DFT-PBE run on NaSb [P2_1/c], +3% uniaxial strain along [100], other dimensions held finished: hole conductivity effective mass (directional harmonic mean) = 0.608 m_0, energy relative to the unstrained structure = 1.875 meV atom⁻¹, uniaxial normal stress (compression negative) = 0.855 GPa
DFT-r2SCAN run on V2WCN2 [Pm], on the lattice of Ta2WCN2 finished: average distance from each atom to its closest neighbor = 2.028 angstrom, mean distance between the V site and its first-shell neighbors = 2.115 angstrom
DFT-r2SCAN run on AuCu3-type YIn3 [Pm-3m] (remark: doubtful) finished: ⟨v_F⟩ = 6.803 10⁵ m/s
DFT-PBE run on SnMgTe2 [R-3m], at 3 GPa (remark: doubtful) finished: electronic density of states near the Fermi level (within about 0.2 eV) = 0.067 states/eV per atom
RPBE+D3 run on CdS [P6_3mc], on the lattice of CdSe finished: theoretical band gap E_g = 1.01 eV; vs measured: unstrained CdS (P63mc): band gap 2.4 eV (295 K)
GW (G0W0@PBE) run on ScSbSe2Te [R3m] finished: theoretical E_g^dir = 1.453 eV
DFT-PBE run on InN [F-43m], +3% biaxial strain in the (111) plane finished: energy relative to the unstrained structure = 20.86 meV atom⁻¹, mean in-plane stress σ_∥ (positive = tensile) = 6.979 GPa
PET-OMat-S (machine-learned potential) run on WZ InP finished: volume = 26.4 A^3/atom; vs measured: InP (F-43m): volume 25.41 Å³/atom (diffraction)
PBE+D3(BJ) run on Bi4SSe3I4 [Pm] (remark: doubtful) finished: electron effective mass = 0.55 m_0
PET-OMat-S+D3(BJ) (machine-learned potential) run on Sn3MgO4, sheet, +1.5% biaxial strain in its plane finished: energy relative to the unstrained structure = 4.206 meV atom⁻¹, mean normal membrane stress (tension positive) = 1.166 N/m
PET-OMAD-S+D3(BJ) (machine-learned potential) run on CuInW2O8 [P2] finished: incompressibility = 149 GPa
DFT-PBEsol run on Ba3ZrTi2O9 [Pmm2], at 2.5 GPa (remark: doubtful) finished: hole conductivity effective mass (directional harmonic mean) = 1.265 m_0
DFT-r2SCAN run on ZnIn2PbO6 [P-6m2] finished: electronic density of states near the Fermi level (within about 0.2 eV) = 0.165 states/eV per atom
RPBE run on Ba3HfTi2O9 [P4mm] (remark: doubtful) finished: hole conductivity effective mass (directional harmonic mean) = 1.196 m_0
Stillinger-Weber (force field) run on CdZnSeTe [Pmm2], +1% biaxial strain in the (001) plane finished: volume = 28.3 A^3/atom
HSE03 run on BaVS3 [P63/mmc] finished: theoretical band gap E_g = 0.00 eV
vdW-DF run on CdHgZn2S4 [Cm], at 3 GPa finished: volume = 23.6 A^3/atom
revPBE+D3(BJ) run on AuCuSn2 [P-3m1] (remark: without LO-TO splitting) finished: ω_max(Γ) = 235 cm^-1
LDA+SOC run on marcasite-type NiAs2, +0.8% biaxial strain in the (001) plane finished: electronic density of states near the Fermi level (within about 0.2 eV) = 0.407 states/eV per atom
DFT (LDA) run on Co2Au2In3Al3 [Pm], -2.4% biaxial strain in the (001) plane finished: volume = 16.7 A^3/atom
SCAN run on rock-salt RbCl, at 3 GPa finished: theoretical band gap E_g = 5.96 eV; vs measured: RbCl (rocksalt, Fm-3m) at ambient pressure: band gap 8.2 eV (80 K, direct, Γ15(3/2)-Γ1 interband threshold, optical absorption)
PBE+D3(BJ) run on GaB3N2Sb2 [Cm] (remark: doubtful) finished: electronic density of states near the Fermi level (within about 0.2 eV) = 0.099 states/eV per atom
DFT (LDA) run on rock-salt ZnS [Fm-3m] (remark: doubtful: it includes the strain energy of another functional's geometry) finished: E − E(P63mc, form 1) = 273.8 meV atom⁻¹
DFT-PBE run on HfTa2Si3C6 [P3m1] finished: crystallographic density D_x = 7.598 g/cm^3, average distance from each atom to its closest neighbor = 1.968 angstrom, lattice constant a = 3.273 angstrom, c-axis length = 16.41 angstrom, average of the 4 shortest interatomic distances from the Hf site = 2.124 angstrom